When MnInAl<sub>2</sub> intermetallic (#139) is calculated with r2SCAN, the volume per atom is 17.0 A^3/atom.
When Mn<sub>6</sub>Nb<sub>6</sub>Ge<sub>3</sub>SiBAs (#143) is calculated with r2SCAN, the volume per atom is 14.6 A^3/atom.
When MgNpRuO6 (Pmmn) is calculated with r2SCAN, the volume per atom is 11.7 A^3/atom.
Experiment gives Al2O3 (C2/m) a volume of 9.37 Å³/atom (diffraction). When θ-Al<sub>2</sub>O<sub>3</sub> (#12) is calculated with r²SCAN+U, the volume per atom is 9.4 A^3/atom.
We ran r²SCAN+D4 on CdGaBiSe (P3m1) and found that its volume per atom is 30.0 A^3/atom.
We ran r2SCAN on Si<sub>3</sub>BN<sub>5</sub> (#148) and found that its volume per atom is 10.0 A^3/atom.
When Ni2MoO5 (P-1) is calculated with r²SCAN+U, the volume per atom is 11.3 A^3/atom.
We ran r2SCAN on lutetium copper oxide (Lu<sub>3</sub>CuO<sub>5</sub>) (#157) and found that its volume per atom is 14.4 A^3/atom.
When AgBBr<sub>4</sub> (#82) is calculated with r2SCAN, the volume per atom is 29.6 A^3/atom.
We ran r2SCAN on ordered Ba1.5Sr0.5ZnIrO6 (Pn-3m) and found that its volume per atom is 13.1 A^3/atom.
We ran r²SCAN+rVV10 on platinum indium antimonide (Pt<sub>2</sub>InSb) (#187) and found that its volume per atom is 20.1 A^3/atom.
We ran r²SCAN+rVV10 on Zn<sub>3</sub>O<sub>2</sub>Se (#29) and found that its volume per atom is 14.5 A^3/atom.